## BaCu2S2 (space group I4/mmm), -1.5% biaxial strain in the (001) plane
DFT-PBE results
average volume per atom: 19.0 A^3/atom
expt.: unstrained BaCu2S2 (Pnma): volume 19.67 Å³/atom (diffraction)

## GaAlNAs (space group Pmm2)
DFT-PBEsol results
average volume per atom: 16.0 A^3/atom

## Pb (space group Fm-3m)
DFT-PBE results
average volume per atom: 31.8 A^3/atom
expt.: volume 30.32 Å³/atom (diffraction)

## CaGe2 (space group I4/mmm)
DFT-PBE results
average volume per atom: 25.6 A^3/atom

## Li4Zn4PN3 (space group P-43m)
DFT (LDA) results
average volume per atom: 10.5 A^3/atom

## MgTe (space group Fm-3m)
r2SCAN+D3(BJ) results
average volume per atom: 25.7 A^3/atom
expt.: MgTe (P63mc): volume 33.00 Å³/atom (diffraction)

## ZrNi2Sn (space group Fm-3m)
DFT (LDA) results
average volume per atom: 14.7 A^3/atom
expt.: volume 15.38 Å³/atom (diffraction)

## wurtzite CdS (space group P63mc)
PET-MAD-S 1.6 (machine-learned potential) results
average volume per atom: 25.4 A^3/atom
expt.: volume 25.12 Å³/atom (diffraction)

## 1T-SnSSe, +3% biaxial strain in the (0001) plane
SevenNet-l3i5+D3(BJ) (machine-learned potential) results
average volume per atom: 25.0 A^3/atom

## AlWTiC (space group P-6m2)
DFT-PBEsol results
average volume per atom: 13.2 A^3/atom

## MoHfN (space group P3m1)
PET-OMAD-S (machine-learned potential) results
average volume per atom: 13.4 A^3/atom

## scheelite-type MoBaO4 (space group I41/a)
DFT (LDA) results
average volume per atom: 15.7 A^3/atom
expt.: volume 16.67 Å³/atom (298 K, diffraction)

## zinc-blende AlAs (space group F-43m), +1.5% uniaxial strain along [001]
GFN1-xTB (tight binding) results
average volume per atom: 21.8 A^3/atom
expt.: unstrained AlAs (F-43m): volume 22.67 Å³/atom (diffraction)

## Ti2Ga (space group P63/mmc), -3% biaxial strain in the (0001) plane
DFT-PBEsol results
average volume per atom: 14.9 A^3/atom
expt.: unstrained Ti2Ga (P63/mmc): volume 16.15 Å³/atom (diffraction)

## Cd2SrAs2 (space group P-3m1)
WC results
average volume per atom: 25.0 A^3/atom

## 2H-SnS2 (space group P-3m1)
PBEsol+D3(BJ) results
average volume per atom: 21.1 A^3/atom

## ordered Al0.5Ga0.5Sb (space group P-4m2)
DFT (LDA) results
average volume per atom: 28.0 A^3/atom

## ordered Mg0.5Zn0.5S0.5Se0.5 (space group P3m1), -0.5% biaxial strain in the (0001) plane
WC results
average volume per atom: 23.0 A^3/atom

## L12 Tl3La (space group Pm-3m)
DFT (LDA) results
average volume per atom: 26.4 A^3/atom

## ordered Ge0.25Si0.75 (space group P-4m2), -0.8% biaxial strain in the (001) plane
MACE-MPA-0 (machine-learned potential) results
average volume per atom: 20.9 A^3/atom

## rock-salt ZrC
TPSS results
average volume per atom: 13.1 A^3/atom
expt.: volume 12.98 Å³/atom (298 K, diffraction)

## Al2InN2Sb (space group I-4m2)
DFT-PBEsol results
average volume per atom: 17.0 A^3/atom

## ZnGeN2 (space group R-3m)
DFT-PBE results
average volume per atom: 10.0 A^3/atom
expt.: ZnGeN2 (Pna21): volume 11.40 Å³/atom (diffraction)

## SrAs2O6 (space group P-31m)
DFT-PBE results
average volume per atom: 13.0 A^3/atom

## half-Heusler NiScSb, -1.2% uniaxial strain along [001]
WC results
average volume per atom: 18.2 A^3/atom

## ordered Sn0.75Si0.25C (space group P-43m)
PET-OMAD-S (machine-learned potential) results
average volume per atom: 14.3 A^3/atom

## PtCu3 (space group Pm-3m), +1.2% uniaxial strain along [001]
PET-OMat-S (machine-learned potential) results
average volume per atom: 12.9 A^3/atom

## tetragonal Pt2Si, +0.75% uniaxial strain along [100]
DFT-PBE results
average volume per atom: 15.9 A^3/atom
expt.: unstrained Pt2Si (I4/mmm): volume 15.49 Å³/atom (diffraction)

## hcp Ag (space group P63/mmc)
DFT-r2SCAN results
average volume per atom: 17.3 A^3/atom
expt.: volume 17.81 Å³/atom (diffraction)

## hcp Sn
DFT-PBEsol results
average volume per atom: 26.3 A^3/atom
expt.: Sn (I41/amd): volume 27.05 Å³/atom (diffraction)

## BN (space group P-6m2)
rev-vdW-DF2 results
average volume per atom: 8.9 A^3/atom
expt.: BN (F-43m): volume 5.91 Å³/atom (diffraction)

## 2H-CuYO2 (space group P63/mmc)
DFT-PBEsol results
average volume per atom: 15.1 A^3/atom